Calculated properties

At the BEEF-vdW level, Au2ZnSnS3Te (Cm, #8) (keeping the Au2CdSnS3Te lattice) shows an electronic DOS in a window of about ±0.2 eV centered on the Fermi energy of 0.317 states/eV per atom. According to r²SCAN, In2Ga5Sb7 (R3m, #160) has a lowest zone-centre optic mode frequency (negative when imaginary) of 24.55 cm-1, a lattice thermal conductivity at 300 K, averaged over x, y and z of 13.54 W m-1 K-1, a basal-plane (⊥ c) lattice thermal conductivity at T = 300 K of 15.11 W m-1 K-1, a κph ∥ c at 300 K of 10.38 W m-1 K-1 and a mean phonon thermal conductivity κph at 300 K, excluding phonon-isotope scattering of 13.71 W m-1 K-1. At the HSE06 level, Li7O2I3 (I4/mmm, #139) (keeping the Li7O2Br3 lattice) shows a theoretical band gap Eg of 5.35 eV. According to HLE17, GaAlB2N4 (R3m, #160) has a conduction-band effective mass of 0.46 m_e. At the PBEsol level, NiO (P4_2/mmc, #131) shows a volume of 9.6 Å3/atom. In the lab, NiO (Fm-3m) shows a volume of 9.08 Å³/atom (diffraction). At the AM05 level, ZrPtGe (F-43m, #216) (remark: doubtful: it includes the strain energy of another functional's geometry) shows a formation energy per atom of -0.99 eV per atom. At the PBEsol level, Sc2S3 (R-3, #148) shows a theoretical band gap Eg of 1.31 eV. Experimentally, Sc2S3 (Fddd) has a band gap of 2.8 eV. At the PET-OMat-S (machine-learned potential) level, Eu2Cu2In (Immm, #71) shows a K0 of 45 GPa. At the PBEsol level, CuGePSe (R3m, #160) shows a formation energy per atom of -0.15 eV per atom. At the MACE-MPA-0 (machine-learned potential) level, TiV3O6 (R3, #146) (remark: without LO-TO splitting) shows a highest phonon wavenumber at q = 0 (without LO–TO splitting) of 546 cm-1. According to optB88-vdW, ZrW2S2Se4 (P-3m1) has a formation energy per atom of -0.73 eV per atom. At the LDA level, ZnY2Sc (P4/mmm, #123) shows a theoretical band gap Eg of 0.00 eV.